Simulation summary

Pt₂Cu₂AsPS₄ (Cm, #8), external pressure of 8 GPa; DFT-PBEsol; V/N 16 Å3/atom
In₂Ga₂STe₃ (P3m1, #156), (0001)-plane biaxial strain: -1.5%; DFT (LDA); V/N 29 Å3/atom
Mg₂Cd₂STe₃ (Cm, #8), external pressure of 1.5 GPa; WC; V/N 30 Å3/atom
ScAuGe (P6₃mc, #186), uniaxial [112̄0] strain of -1%; MACE-MPA-0 (machine-learned potential); V/N 19 Å3/atom; vs experimental value: unstrained ScAuGe (P63mc): volume = 18.34 Å³/atom (diffraction)
ZnGeO₃ (R3̄c, #167); DFT-r2SCAN; V/N 11 Å3/atom
Cr₄Ir₃Rh (I4/mmm, #139); DFT-PBEsol; V/N 13 Å3/atom
KLiTlTaSe₄ (I222, #23); DFT-r2SCAN; V/N 28 Å3/atom
Hg₄Si₃GeSe₄ (Cm, #8); DFT-PBEsol; V/N 23 Å3/atom